wurtzite indium mononitride (P63mc) | DFT-PBEsol | bulk modulus B: 135 GPa; vs lab value: bulk modulus 126 GPa (powder)
Si2GeN4 (P21/m) | MACE-MPA-0 (machine-learned potential) | cell volume per atom: 11.2 Å³ per atom
Mg2Co3Ni3C2 (Pmmm) | PET-OMat-S (machine-learned potential) | cell volume per atom: 10.9 Å³ per atom
Ga1 Ni6 Sn1 (P-6m2), under biaxial strain of +2.4% in the (0001) plane | DFT-PBE | cell volume per atom: 12.6 Å³ per atom
monoclinic indium(II) selenide | PET-OMAD-S+D3(BJ) (machine-learned potential) | cell volume per atom: 23.8 Å³ per atom
tetragonal strontium titanium trioxide (I4/mcm), under biaxial strain of +0.75% in the (001) plane | rigid-ion Morse (force field) (remark: doubtful) | cell volume per atom: 12.2 Å³ per atom; vs lab value: unstrained SrTiO3 (I4/mcm): volume 11.84 Å³/atom (diffraction)
H4 K1 N2 Rb1 (Pm), +0.75% axial strain in the [100] direction | PBE+D3(BJ) | theoretical E_gap: 2.35 eV
Al3 As8 Ga5 (P3m1), ordered, space group P3m1, 12% unlike pairs | GFN1-xTB (tight binding) | energy per atom referenced to the P3m1-ordered phase with 25% unlike pairs: 6.744 meV per atom
AuAg2Bi (P-6m2) | DFT (r2SCAN) | D(E) averaged from about 0.2 eV below to about 0.2 eV above E_F: 0.321 states/eV per atom
zinc tin diarsenide (R3m) | DFT (LDA) | bulk modulus B: 60 GPa
SnMgO2 (P21/m), -0.5% biaxial strain in the (001) plane | PBE+D3(BJ) | cell volume per atom: 16.0 Å³ per atom
MoWS2Te2 (P-6m2), +1.5% biaxial strain in the (0001) plane | optB88-vdW | cell volume per atom: 22.9 Å³ per atom
B2 Fe1 Pt1 (I-4m2) | SCAN | D(E) averaged from about 0.2 eV below to about 0.2 eV above E_F: 0.275 states/eV per atom | degree of spin polarisation around E_F: 19.47 % | maximum spin magnetic moment on a single atom: 1.376 μ_B
F6 K1 Mg2 Rb1 (P4/mmm), under biaxial strain of -1.6% in the (001) plane | DFT-PBEsol | lattice constant a: 3.956 angstrom | c lattice constant: 8.127 angstrom | D_calc: 3.750 g/cm3 | average distance from each atom to its closest neighbor: 2.153 angstrom | distance from potassium to the closest atom in its first coordination shell: 2.797 angstrom | longest K–X distance (X = first-shell neighbor): 2.805 angstrom
Co1 Ir2 Pt1 Si4 (Pm) | DFT-PBEsol | formation energy: -0.72 eV per atom
3C-aluminium nitride | PBE+D3 | low-frequency dielectric constant: 8.5; vs lab value: AlN (F-43m): static permittivity 8.07 (film, from the ellipsometric dielectric function)
B33 ZrNi | DFT (r2SCAN) | cell volume per atom: 16.5 Å³ per atom; vs lab value: volume 16.65 Å³/atom (diffraction)
CsCl-type MgPd | rVV10 (remark: without LO-TO splitting) | highest phonon wavenumber at q = 0 (without LO–TO splitting): 231 cm⁻¹
S4 Sn1 Ti1 (P3m1) | GW (G0W0 from PBE) | theoretical lowest direct bandgap: 1.623 eV
La1 Lu1 O6 Sc2 (I-42m) | MACE-MPA-0 (machine-learned potential) | lowest optical phonon frequency at Γ (imaginary shown as negative): -217.2 cm⁻¹
As2 B1 Ga2 Sb1 (P3m1) | DFT-PBEsol | cell volume per atom: 21.0 Å³ per atom
CuAu-ordered AlGaN2 | DFT-PBEsol | theoretical E_gap: 2.60 eV
C2 Ge1 Sn1 (R3m), +2.4% axial strain in the [0001] direction | DFT-PBE | D(E) averaged from about 0.2 eV below to about 0.2 eV above E_F: 0.106 states/eV per atom | energy difference ΔE with respect to the unstrained lattice: 7.165 meV per atom | axial stress under uniaxial loading (tensile positive): 6.120 GPa
TiSiC2 (P3m1) | DFT-PBEsol | elastic tensor component C13: 133.5 GPa | elastic tensor component C33: 196.3 GPa | elastic tensor component C44: 70.82 GPa